Simulation summary

HfZr$_{2}$N$_{3}$ in I4/mmm; PBE; formation energy: -1.76 eV/atom
1T-NbTe2 in P-3m1; PBE+D3(BJ) (remark: without LO-TO splitting); highest zone-center phonon frequency: 259 cm-1; vs observed: NbTe2 (monoclinic distorted 1T, C2/m): highest zone-centre phonon 254.1 cm⁻¹ (Raman spectroscopy)
PbHgS$_{2}$ in I4/mcm; PET-OMAD-S (machine-learned potential); volume: 22.0 Å³/atom
Fe$_{2}$RuPb in Fm$\bar{3}$m; r2SCAN; net magnetic moment: 1.71 μB/atom
MgHgZnTe$_{3}$ in Imm2, +2% uniaxial strain along [010]; LDA; hole mass (harmonic mean over directions): 0.148 m_e
Au$_{2}$CuSn in P$\bar{6}$m2; PET-OMat-S (machine-learned potential) (remark: doubtful: it relaxed to a cell whose proportions differ from the given one's by over 8%; without LO-TO splitting); highest zone-center phonon frequency: 143 cm-1
ordered Mg$_{0.5}$Zn$_{0.5}$O in Cm, +1% biaxial strain in the (010) plane; PBEsol; energy relative to the unstrained cell: 1.044 meV/atom; mean in-plane stress, positive in tension: 1.758 GPa
chalcopyrite MgSiP$_{2}$, +0.8% uniaxial strain along [001]; PBE; volume: 21.3 Å³/atom; vs observed: unstrained MgSiP2 (I-42d): volume 20.65 Å³/atom (diffraction)
Hf$_{3}$CN$_{2}$ in Cmcm; r2SCAN; density: 13.39 g/cm³; mean distance to the nearest neighbour: 2.264 Å; lattice constant a: 4.561 Å; lattice constant b: 13.72 Å; lattice constant c: 4.559 Å
TiNbN$_{2}$ in Imma; MACE-MPA-0 (machine-learned potential); bulk modulus: 283 GPa
β-P$_{4}$S$_{5}$, at 3 GPa; r²SCAN+D3(BJ); theoretical smallest direct gap: 2.337 eV
BiSb3Te6 in Cm, +3% biaxial strain in the (100) plane; PBE+D3(BJ); lattice constant a: 14.81 Å; lattice constant b: 4.386 Å; lattice constant c: 9.961 Å; density: 6.922 g/cm³; mean distance to the nearest neighbour: 2.914 Å; shortest distance from Sb to its first shell of neighbours: 2.866 Å
ordered MoS$_{0.25}$Se$_{1.25}$Te$_{0.5}$ in P3m1, +1.6% biaxial strain in the (0001) plane; PBE+D3(BJ); theoretical band gap: 0.25 eV
ordered Mg$_{0.375}$Zn$_{0.625}$Te in Pmm2, Pmm2 order with 25% unlike pairs; r2SCAN; energy relative to the Pmm2 order with 54% unlike pairs: -4.549 meV/atom
PtSe$_{2}$, 2D sheet, +2% uniaxial strain in its plane, at right angles to a shortest lattice vector; WC; theoretical band gap: 1.32 eV
alpha-AgAlO$_{2}$, -2.4% uniaxial strain along [0001]; HSE06@PBE; theoretical smallest direct gap: 4.095 eV
Ti$_{2}$CO$_{2}$ in I$\bar{4}$m2, +2.4% biaxial strain in the (110) plane; PET-OMat-S+D3(BJ) (machine-learned potential); energy relative to the unstrained cell: 4.922 meV/atom; mean in-plane stress, positive in tension: 2.579 GPa
TiCl$_{4}$ in P2/c, on the lattice of ZrCl4; LDA (remark: doubtful); mean electron effective mass: 5.67 m_e
LaIr$_{3}$Si$_{2}$ in P6/mmm, at 5 GPa; PET-MAD-S 1.6 (machine-learned potential); volume: 16.4 Å³/atom
W$_{2}$CrB$_{2}$ in Pnnm; PBE; largest spin moment on one atom: 0.000 μB
GeSi$_{2}$O$_{6}$ in C2, -2% biaxial strain in the (001) plane; PBE+D3(BJ) (remark: doubtful); hole mass (harmonic mean over directions): 3.503 m_e
ordered Ba$_{0.5}$Sr$_{0.5}$ZrO$_{3}$ in Fm$\bar{3}$m; SevenNet-0+D3(BJ) (machine-learned potential); lowest optical phonon at the zone centre (negative if imaginary): -140.0 cm⁻¹
HgGaSSe, 2D sheet; LDA; work function: 6.20 eV
GaAlAs2 in P3m1, +1.5% biaxial strain in the (0001) plane, other dimensions held; PBEsol; mean electron effective mass: 0.06 m_e